Calculated properties

We ran r²SCAN+rVV10 on the potassium palladium telluride KPdTe (P4/nmm, no. 129) and found that its magnetic moment is 0.0 μB/atom.
When Al3InAsP3 with a thickness of 0.7 µm and a doping concentration of 1 × 10¹⁵ cm⁻³ is calculated with DFT (PBEsol), the energy of formation from the binary constituents is 38.2 meV per atom.
We ran RPBE on the intermetallic Ti2Nb2CuZn(001) surface (Pmma, no. 51) and found that its RPBE adsorption energy of H is -0.46 eV, its RPBE-calculated adsorption energy E_ads for CH3 is 1.06 eV and its RPBE adsorption energy of H relative to that of CH3 is -1.52 eV.
We ran G0W0@r²SCAN on the zinc beryllium oxide ZnBe2O3 (Imm2, no. 44) and found that its minimum direct G0W0 band gap (r2SCAN starting point) is 6.18 eV and its lowest direct bandgap relative to the fundamental bandgap (one-shot GW from r2SCAN) is 0.02 eV.
Experiment gives PbVO3Cl (Pnma) a band gap of 2.25 eV (powder, diffuse reflectance). We ran HSE06 hybrid DFT on PbVO3Cl (Pca2_1, no. 29) and found that its calculated bandgap energy is 2.7 eV.
When ZnHTe (P3m1) is calculated with r2SCAN meta-GGA, the volumetric mass density is 5.38 g/cm3, the decomposition energy ΔE_d (compound minus competing phases) is 83 meV per atom and the atomisation energy per atom is 2.32 eV per atom.
When the barium chromium oxide Ba2CrO5 (C2/m, no. 12) is calculated with r2SCAN meta-GGA, the volumetric mass density is 4.65 g/cm3, the decomposition energy ΔE_d (compound minus competing phases) is 8 meV per atom and the atomisation energy per atom is 5.34 eV per atom.
We ran r²SCAN+rVV10 on Li2ThBi2 (P-3m1) and found that its formation energy per atom is -0.7 eV per atom.
When K2CuIrCl6 (R-3) is calculated with rev-vdW-DF2, the magnetic moment is 0.0 μB/atom.
We ran VASP (PBEsol) on ZnTe:P (N_P = 10^17 cm⁻³, T_growth = 700 °C, anion share = 0.4) and found that its log10 of the hole concentration in cm⁻³ is 17.84, its acceptor ionisation energy is 0.0447 eV and its dopant supersaturation is -0.881 eV.
We ran our DFT code (PBEsol) on TiN: the TiN(001) surface with 3 O added, structure b2c7fd and found that its E − E_start is -3.29 eV.
When intermetallic TaPtAl (F-43m, no. 216) is calculated with r2SCAN meta-GGA, the magnetic moment is 0.0 μB/atom.